{"compound": "BaSrMgZnSi2", "space_group": "Pm", "system": "2 + 2 superlattice", "method": "LDA", "remark": "doubtful: the k-mesh, or the interpolation on it, may be too coarse", "density of states within about 0.4 eV of the Fermi level [states/eV per atom]": 0.238}
{"compound": "SmScAs2", "space_group": "R-3m", "method": "GGA-PBEsol", "density of states within about 0.4 eV of the Fermi level [states/eV per atom]": 2.036, "spin polarisation near the Fermi level [%]": 86.96, "largest spin moment on one atom [μB]": 5.249}
{"compound": "Fe3N", "space_group": "P6322", "expt.": "ordered moment = 2.2 μB (powder, for Fe, 4.2 K, time-of-flight neutron diffraction)", "method": "GGA-PBEsol", "density of states within about 0.4 eV of the Fermi level [states/eV per atom]": 0.913, "spin polarisation near the Fermi level [%]": -37.39, "largest spin moment on one atom [μB]": 1.960}
{"compound": "CoIrAl2", "space_group": "P4/mmm, No. 123", "system": "superlattice period 4 + 4", "method": "GGA-PBEsol", "density of states within about 0.4 eV of the Fermi level [states/eV per atom]": 0.357, "spin polarisation near the Fermi level [%]": 8.29, "largest spin moment on one atom [μB]": 0.280}
{"compound": "USi2", "space_group": "I4_1/amd, No. 141", "method": "GGA-PBEsol", "density of states within about 0.4 eV of the Fermi level [states/eV per atom]": 2.007, "shear modulus (Hill average) [GPa]": 79.99, "Young's modulus (Hill average) [GPa]": 204.0, "elastic constant C11 [GPa]": 212.3, "elastic constant C12 [GPa]": 141.9, "elastic constant C13 [GPa]": 98.41}
{"compound": "CoGe2", "space_group": "I4/mcm, No. 140", "method": "LDA", "density of states within about 0.4 eV of the Fermi level [states/eV per atom]": 0.467}
{"compound": "CoSn2", "space_group": "I4/mcm, No. 140", "method": "TASK", "density of states within about 0.4 eV of the Fermi level [states/eV per atom]": 0.490}
{"compound": "ScCo2Ga2", "space_group": "I4/mmm, No. 139", "method": "HSE06", "density of states within about 0.4 eV of the Fermi level [states/eV per atom]": 0.433}
{"compound": "RuIrNi4Al2C", "space_group": "P4mm, No. 99", "system": "superlattice period 1 + 1", "method": "HSE06", "density of states within about 0.4 eV of the Fermi level [states/eV per atom]": 0.325}
{"compound": "Hf2TaNbSi2", "space_group": "Pma2", "system": "1 + 1 superlattice", "method": "GGA-PBEsol", "density of states within about 0.4 eV of the Fermi level [states/eV per atom]": 0.531}
{"compound": "MnCoSi", "space_group": "Pnma, No. 62", "expt.": "ordered moment = 3 μB (TiNiSi type, for Mn, approximate)", "method": "optB88-vdW", "density of states within about 0.4 eV of the Fermi level [states/eV per atom]": 0.772, "spin polarisation near the Fermi level [%]": -15.52, "largest spin moment on one atom [μB]": 2.655}
{"compound": "CrWB8", "space_group": "P2/m", "system": "1 + 1 superlattice", "method": "r²SCAN", "density of states within about 0.4 eV of the Fermi level [states/eV per atom]": 0.119}